Simulation summary

We ran MACE-MPA-0 (machine-learned potential) on Cr2PAs (space group No. 31) (+2% uniaxial strain parallel to [010]) and found that its V/N is 13.5 Å3/atom.
We ran DFT (PBE) on Rb4IrAuC4 (space group No. 164) and found that its V/N is 27.7 Å3/atom.
We ran DFT (PBEsol) on ZrMoS5 (space group No. 107) (at p = 2 GPa) and found that its V/N is 33.2 Å3/atom.
When ZrN2 (space group No. 225) (at p = 6 GPa) is calculated with PET-OMat-S (machine-learned potential), the V/N is 11.5 Å3/atom.
We ran DFT (PBEsol) on InVSe4 (space group No. 14) (-0.5% uniaxial strain parallel to [010]) and found that its V/N is 21.0 Å3/atom.
We ran DFT (PBEsol) on iron disilicide (space group No. 123) and found that its V/N is 12.2 Å3/atom. Experiment gives it a volume of 12.88 Å³/atom (diffraction).
When TaRe (space group No. 65) is calculated with DFT (PBE), the V/N is 16.3 Å3/atom.
We ran DFT (PBEsol) on ZrMoP2 (space group No. 44) (+1% uniaxial strain parallel to [001]) and found that its V/N is 16.0 Å3/atom.
When InGaNAs (space group No. 156) (+1% uniaxial strain parallel to [0001]) is calculated with PBE+D3(BJ), the V/N is 19.4 Å3/atom.
We ran PET-OMat-S (machine-learned potential) on RuCoTiSi6 (space group I4mm) and found that its V/N is 14.8 Å3/atom.
We ran DFT (PBEsol) on BaCdAsF (space group No. 129) and found that its V/N is 22.7 Å3/atom.
When CdCl2-type nickel chloride (space group No. 166) (-3% isotropic strain within the (0001) plane) is calculated with PET-OMat-S+D3(BJ) (machine-learned potential), the V/N is 18.5 Å3/atom. Measurements on unstrained NiCl2 (R-3m) find a volume of 20.31 Å³/atom (diffraction).